Task: estimate the r2SCAN result for ScSe2 [C2/m].
Answer: mean atomic volume 23.1 Å³ per atom

Q: What does r2SCAN+rVV10 give for WPd4 [R-3m]?
A: The G is 35 GPa and the Young's modulus is 99 GPa.

Task: estimate the r2SCAN result for the (010) surface of SrGeSe2 [P21/c].
Answer: γ_surf 0.26 J/m²

Task: estimate the r2SCAN result for Ho3Ag4Sn4 [Immm].
Answer: ΔE_f -0.52 eV/atom

Q: What does r2SCAN give for La3Os2O10 [C2/m]?
A: The compression modulus is 133 GPa.

Task: estimate the r2SCAN+rVV10 result for LaNiGa [P21/c].
Answer: ΔE_f -0.61 eV/atom

Q: What does r2SCAN give for LiAg2PS4 [I-42m]?
A: The mean atomic volume is 21.3 Å³ per atom.

Q: What does r2SCAN give for LaTh31 [Pm-3m]?
A: The ΔE_f is 0.01 eV/atom.

Q: What does optB86b-vdW give for NbTe5 [Cmcm]?
A: The ρ is 6.53 g/cm3, the E_hull (compound itself excluded from the hull) is 65 meV per atom and the total DOS at the Fermi energy is 0.53 per eV per atom.

Q: What does r2SCAN+rVV10 give for NaMnVO4 [Pnma]?
A: The net magnetic moment μ is 0.00 μB/atom.

Task: estimate the r2SCAN result for Ba2ZnSi2O7 [C2/c].
Answer: compression modulus 85 GPa

Task: estimate the a hydrogen-like model (on r2SCAN's band mass) result for the point defect Na_i in Cu2HgSnSe3S [Cm] (remark: a hydrogen-like estimate).
Answer: E_C − E_D 0.01 eV and depth of the defect's deepest level from the nearer band edge 0.01 eV

Task: estimate the r2SCAN result for Ba3Ho4O9 [R32] (remark: 4f moments left out).
Answer: net magnetic moment μ 0.00 μB/atom

Task: estimate the r2SCAN result for the (013) face of PdCuZn3 [Pnma].
Answer: workfunction 4.54 eV

Task: estimate the evGW0 result for AgReO4 [I41/a].
Answer: calculated energy band gap 4.63 eV

Q: What does r2SCAN give for X2-Y2SiO5?
A: The ΔE_f is -3.66 eV/atom.
In the lab, it shows a formation enthalpy of -2868 kJ/mol (high-temperature drop solution calorimetry).

Task: estimate the r2SCAN+rVV10 result for AuGa15Se40 [P1].
Answer: net magnetic moment μ 0.00 μB/atom

Task: estimate the r2SCAN+rVV10 result for the (213) face of kesterite Ag2ZnSnTe4 (remark: may be polar).
Answer: γ_surf 0.48 J/m²

Task: estimate the RPBE result for the (001) face of Tm4Ni3Ga [Pmm2] (remark: on the first side of (001), N next to Tm, H to Ni and Tm).
Answer: RPBE energy barrier for dissociative chemisorption of NH3(g) 0.12 eV, dissociation barrier of adsorbed NH3 (RPBE) 0.71 eV, NH3 dissociation TS energy (RPBE) 0.12 eV and DFT-RPBE energy of side-by-side NH3 dissociation products -1.53 eV

Q: What does r2SCAN give for Fe7Ga6 [R-3m]?
A: The net magnetic moment μ is 1.35 μB/atom.

Task: estimate the r2SCAN result for NiRhTe4 [C2/m].
Answer: ρ 7.67 g/cm3, E_hull (compound itself excluded from the hull) 9 meV per atom, atomization energy per atom 3.54 eV/atom and total DOS at the Fermi energy 0.38 per eV per atom

Q: What does r2SCAN give for the point defect H_i in LaMg6Ga2 [P4/mmm]?
A: The single-atom hydrogen binding energy in the host is -0.03 eV, the ΔV on adding one H atom is 1.8 Å^3 and the change in the cell's net magnetic moment due to a single hydrogen interstitial is 0.00 μB.

Q: What does r2SCAN give for Zr5O2N [C2/c]?
A: The compression modulus is 183 GPa.

Task: estimate the r2SCAN result for orthorhombic CaGe2O5.
Answer: mean atomic volume 10.8 Å³ per atom
Experiment gives CaGe2O5 (P1) a volume of 11.28 Å³/atom (diffraction).

Task: estimate the r2SCAN result for the (100) face of TiFe7 [Im-3m].
Answer: γ_surf 2.38 J/m²

Task: estimate the r2SCAN+rVV10 result for LiCuSe2 [Pnnm].
Answer: ρ 5.07 g/cm3, E_hull (compound itself excluded from the hull) 40 meV per atom and atomization energy per atom 3.38 eV/atom

Task: estimate the r2SCAN+rVV10 result for Cu2HfTe3 [C2/m].
Answer: ΔE_f -0.55 eV/atom

Q: What does r2SCAN give for the (10-10) face of TiP-type ZrAs [P63/mmc]?
A: The non-dissociative NH3 adsorption energy with the r2SCAN functional is -1.19 eV.

Task: estimate the r2SCAN+rVV10 result for PbOsO3 [Fd-3m].
Answer: mean atomic volume 13.7 Å³ per atom

Q: What does r2SCAN give for FeScO3 [Pnma]?
A: The ΔE_f is -2.72 eV/atom.

Q: What does r2SCAN give for the (110) face of VMo2O6 [P42/mnm]?
A: The workfunction is 5.14 eV.

Q: What does PBEsol give for the (021) surface of Y2Si [Cmcm]?
A: The γ_surf is 1.10 J/m².